Simulation summary

compound & symmetry & method & v$_{L}$ [km/s] & transverse sound velocity [km/s] & Debye temperature [K] & expt. \\
\hline
aluminium arsenide & - & PBE+D3 & 5.84 & 3.30 & 383 & longitudinal speed of sound = 5.7 km/s (approximate, derived from GaAs/AlAs superlattice line frequencies with elastic model, along growth axis, Raman folded acoustic phonons), Debye temperature = 417 K (sphalerite) \\
orthorhombic Sb2Se3 & Pnma & AM05 & 2.30 & 1.25 & 123 & Debye temperature = 177.1 K (calorimetric, PPMS relaxation calorimetry) \\
rock-salt TiN & Fm-3m & LDA & 10.4 & 6.14 & 966 & longitudinal speed of sound = 9.4 km/s (Brillouin scattering), transverse speed of sound = 5.72 km/s (Brillouin scattering), Debye temperature = 650 K \\
hcp lutecium & - & optB88-vdW & 3.03 & 1.81 & 196 & longitudinal speed of sound = 2.765 km/s (293 K), transverse speed of sound = 1.574 km/s (293 K), Debye temperature = 166 K (298 K) \\
europium oxysulfate & C2/c & PBE & 4.88 & 2.43 & 346 & Debye temperature = 360 K (powder, calorimetric, common value for Y, La, Eu compounds, ±50 K) \\
1T-nickel ditelluride & - & optB86b-vdW & 3.57 & 1.94 & 222 & - \\
rutile SnO2 & P42/mnm & optB88-vdW & 6.63 & 3.56 & 497 & longitudinal speed of sound = 7.05 km/s, transverse speed of sound = 3.4 km/s (cassiterite, mean value for mineral), Debye temperature = 570 K \\
hcp elemental cadmium & - & PBE+D3 & 3.03 & 1.49 & 178 & longitudinal speed of sound = 2780 m/s (293 K), transverse speed of sound = 1.5 km/s (polycrystal, 293 K), Debye temperature = 160 K (calorimetric, from specific heat at higher temperatures) \\